Computed values

At the DFT-PBEsol level, monoclinic NiIr₅Ge₄ (No. 6) shows an average volume per atom of 15.4 Å³ per atom. According to DFT-PBEsol, lakargiite (ZrCaO₃) (+2.4% biaxial strain parallel to (010)) has an average volume per atom of 13.2 Å³ per atom. As measured, unstrained ZrCaO3 (Pnma) has a volume of 12.87 Å³/atom (diffraction). At the DFT-r2SCAN level, In2Ga5Bi7 (R3m) shows an average volume per atom of 33.9 Å³ per atom. According to DFT-r2SCAN, rhombohedral Ba₂NCl (No. 166) has an average volume per atom of 27.7 Å³ per atom. According to SevenNet-l3i5 (machine-learned potential), monoclinic Hg₃MgSe₄ (No. 7) has an average volume per atom of 30.0 Å³ per atom. According to DFT-PBEsol, trigonal Nb₂TaCN₂ (No. 156) has an average volume per atom of 10.8 Å³ per atom. According to MACE-MPA-0 (machine-learned potential), Bi2Sn3As6 (R3m) has an average volume per atom of 25.9 Å³ per atom. According to SCAN+rVV10, trigonal TiMo₂Se₆ (No. 162) has an average volume per atom of 20.9 Å³ per atom.